Simulation summary

Q: What does DFT (PBEsol) give for Ga₈ZnRu₃Sc₃ (R3m, No. 160) (two dopants in close proximity)?
A: The near-Fermi-level density of states (DOS, window half-width ≈ 0.4 eV) is 0.392 states/eV per atom.

Task: estimate the r²SCAN+rVV10 result for a neutral Co(Si) center (site 2 of 3) in Pt₃CoCa₂Si₄ (P4̄m2, No. 115) (supercell of 30 atoms).
Answer: near-Fermi-level density of states (DOS, window half-width ≈ 0.4 eV) 0.475 states/eV per atom, spin polarization near the Fermi level -2.59 % and maximum spin magnetic moment on a single atom 1.952 μ_B

Q: What does HSEsol give for SrBa₄B₃N₆ (Im3̄m, No. 229)?
A: The near-Fermi-level density of states (DOS, window half-width ≈ 0.4 eV) is 0.399 states/eV per atom.

Q: What does WC give for a Si(Ga) center in SnGa₂Co₂ (P3̄m1, No. 164) (x_Si = 25%)?
A: The near-Fermi-level density of states (DOS, window half-width ≈ 0.4 eV) is 0.607 states/eV per atom.

Q: What does HSE06 hybrid DFT give for a Cu(Co) center in Co₄RhTa (F4̄3m, No. 216) (substituted fraction x = 1/16) (remark: doubtful: the cells may be in different spin or electronic states, so their differences needn't come from the stated change)?
A: The near-Fermi-level density of states (DOS, window half-width ≈ 0.4 eV) is 0.320 states/eV per atom, the spin polarization near the Fermi level is -21.86 %, the total magnetic moment per cell is 29.53 μ_B and the maximum spin magnetic moment on a single atom is 2.156 μ_B.

Task: estimate the r²SCAN+SOC result for a neutral In interstitial in Sr8In2P (P-1) (33-atom cell).
Answer: near-Fermi-level density of states (DOS, window half-width ≈ 0.4 eV) 0.768 states/eV per atom

Task: estimate the mBEEF result for P substituting for Te in PbTe2 (I4/mcm) (1 in 16).
Answer: near-Fermi-level density of states (DOS, window half-width ≈ 0.4 eV) 0.207 states/eV per atom

Q: What does HSE06 hybrid DFT give for a neutral V(Zr) center in CuIr₂Zr (P4/mmm, No. 123) (supercell of 32 atoms)?
A: The near-Fermi-level density of states (DOS, window half-width ≈ 0.4 eV) is 0.626 states/eV per atom.

Q: What does HISS give for a neutral Bᵢ center in Ti₃TaSr₄O₁₂ (Im3̄m, No. 229) (supercell of 40 atoms)?
A: The near-Fermi-level density of states (DOS, window half-width ≈ 0.4 eV) is 0.191 states/eV per atom.

Task: estimate the r2SCAN meta-GGA result for a neutral Ta(W) center in MoW₂TaSi₈ (C2/m, No. 12) (supercell of 36 atoms).
Answer: near-Fermi-level density of states (DOS, window half-width ≈ 0.4 eV) 0.209 states/eV per atom

Q: What does HSE12 give for a neutral Ta(Ti) center (next to 8 Al and 4 Ti) in Al₅TaTi₄ (P2/m, No. 10) (supercell of 30 atoms)?
A: The near-Fermi-level density of states (DOS, window half-width ≈ 0.4 eV) is 0.426 states/eV per atom.

Q: What does HSE06 hybrid DFT give for a neutral Teᵢ center in AuAsTe₄ (C2/m, No. 12) (supercell of 36 atoms)?
A: The near-Fermi-level density of states (DOS, window half-width ≈ 0.4 eV) is 0.427 states/eV per atom.

Q: What does LAK give for P substituting for Te (4-fold site) in Pt4AgTe8 (I-4m2) (1 in 16)?
A: The near-Fermi-level density of states (DOS, window half-width ≈ 0.4 eV) is 0.316 states/eV per atom.

Task: estimate the EV93 result for a Hf(Nb) center (site 2 of 2) in Nb₂TiPtS₈ (P3m1, No. 156) (substituted fraction x = 1/8).
Answer: near-Fermi-level density of states (DOS, window half-width ≈ 0.4 eV) 0.349 states/eV per atom

Task: estimate the DFT (PBEsol) result for a neutral V(W) center in MoW₂NbB₄ (Amm2, No. 38) (supercell of 24 atoms) (remark: doubtful: the average over energy may be far from the value at the Fermi level itself, and can even change the other way).
Answer: near-Fermi-level density of states (DOS, window half-width ≈ 0.4 eV) 0.347 states/eV per atom

Q: What does DFT-LDA give for Pt substituting for Ni in ScNiSn (F-43m) (1 in 8)?
A: The near-Fermi-level density of states (DOS, window half-width ≈ 0.4 eV) is 0.928 states/eV per atom.

Task: estimate the HISS result for a neutral Bᵢ center in In₂PtHf₆ (P6̄2m, No. 189) (supercell of 27 atoms).
Answer: near-Fermi-level density of states (DOS, window half-width ≈ 0.4 eV) 0.537 states/eV per atom

Task: estimate the r2SCAN meta-GGA result for Ti3AlC (Pm-3m).
Answer: near-Fermi-level density of states (DOS, window half-width ≈ 0.4 eV) 0.638 states/eV per atom, isotropic shear modulus μ (Hill approximation) 107.8 GPa, Hill Young's modulus E_H 264.8 GPa, elastic tensor component C11 337.0 GPa, elastic tensor component C12 75.30 GPa and elastic tensor component C44 94.67 GPa
In experiments on it, the shear modulus is 83.4 GPa (powder) and the Young's modulus is 208.9 GPa (powder).

Task: estimate the SG4 result for a Zn(In) center (site 1 of 2) in In₃Te₄ (R3̄m, No. 166) (substituted fraction x = 1/12) (remark: doubtful).
Answer: near-Fermi-level density of states (DOS, window half-width ≈ 0.4 eV) 0.271 states/eV per atom

Task: estimate the vdW-DF2 result for a neutral Nᵢ center in Ag₄Sc₃Ge₂ (P31m, No. 157) (supercell of 27 atoms).
Answer: near-Fermi-level density of states (DOS, window half-width ≈ 0.4 eV) 0.496 states/eV per atom

Task: estimate the DFT-LDA result for Ni substituting for Co in MnCo2Al (Fm-3m) (25% Ni).
Answer: near-Fermi-level density of states (DOS, window half-width ≈ 0.4 eV) 0.617 states/eV per atom, spin polarization near the Fermi level 34.39 %, total magnetic moment per cell 8.689 μ_B and maximum spin magnetic moment on a single atom 2.740 μ_B

Task: estimate the DFT-LDA result for an O(N) center (next to 6 Ti) in AlV₂Ti₂N₃ (P6₃/mmc, No. 194) (x_O = 16.7%).
Answer: near-Fermi-level density of states (DOS, window half-width ≈ 0.4 eV) 0.543 states/eV per atom

Task: estimate the TM result for a Ni(Ta) center (site 2 of 2) in 4Hb-TaSe₂ (substituted fraction x = 1/12).
Answer: near-Fermi-level density of states (DOS, window half-width ≈ 0.4 eV) 0.615 states/eV per atom, spin polarization near the Fermi level -0.38 % and maximum spin magnetic moment on a single atom 0.066 μ_B

Task: estimate the HSEsol result for a Si(Ge) center in Co₂MnGe (P4/mmm, No. 123) (x_Si = 25%).
Answer: near-Fermi-level density of states (DOS, window half-width ≈ 0.4 eV) 0.388 states/eV per atom and spin polarization near the Fermi level -32.54 %

Task: estimate the r²SCAN+SOC result for a Hf(Ta) center in Mo₃W₅Ta (P1̄, No. 2) (substituted fraction x = 1/4).
Answer: near-Fermi-level density of states (DOS, window half-width ≈ 0.4 eV) 0.400 states/eV per atom

Task: estimate the DFT (PBEsol) result for BiGd₂O₂ (I4/mmm, No. 139).
Answer: near-Fermi-level density of states (DOS, window half-width ≈ 0.4 eV) 0.148 states/eV per atom, spin polarization near the Fermi level -15.49 % and maximum spin magnetic moment on a single atom 6.827 μ_B

Q: What does DFT (PBEsol) give for a neutral Bi vacancy (site 2 of 2) in La8Bi4SbTe3 (R-3m) (32-atom cell)?
A: The near-Fermi-level density of states (DOS, window half-width ≈ 0.4 eV) is 0.555 states/eV per atom.

Task: estimate the DFT (PBEsol) result for Y₄CS₂ (Cmmm, No. 65).
Answer: near-Fermi-level density of states (DOS, window half-width ≈ 0.4 eV) 0.532 states/eV per atom

Task: estimate the r2SCAN meta-GGA result for FeIrO4 (I41md).
Answer: near-Fermi-level density of states (DOS, window half-width ≈ 0.4 eV) 0.307 states/eV per atom and maximum spin magnetic moment on a single atom 1.445 μ_B

Q: What does SOGGA give for a neutral Zn interstitial in SrMg4AgZn2 (R-3m) (32-atom cell)?
A: The near-Fermi-level density of states (DOS, window half-width ≈ 0.4 eV) is 0.424 states/eV per atom.

Q: What does r2SCAN meta-GGA give for a neutral V(Pd) center in PdPt₃Zr₂Si₄ (P4̄m2, No. 115) (supercell of 40 atoms) (remark: doubtful: the average over energy may be far from the value at the Fermi level itself, and can even change the other way)?
A: The near-Fermi-level density of states (DOS, window half-width ≈ 0.4 eV) is 0.334 states/eV per atom.

Q: What does DFT (PBEsol) give for Ga₃AlNi₂Y₂ (Cm, No. 8)?
A: The near-Fermi-level density of states (DOS, window half-width ≈ 0.4 eV) is 0.446 states/eV per atom, the isotropic shear modulus μ (Hill approximation) is 55.66 GPa, the Hill Young's modulus E_H is 141.1 GPa, the frequency of the highest optical mode at Γ in the computed cell is 333.2 1/cm, the E_mix (ref. YNiGa₂ and YNiAl₂, both Cmcm) is -1.032 meV per atom and the Poisson's ratio (Hill) is 0.267.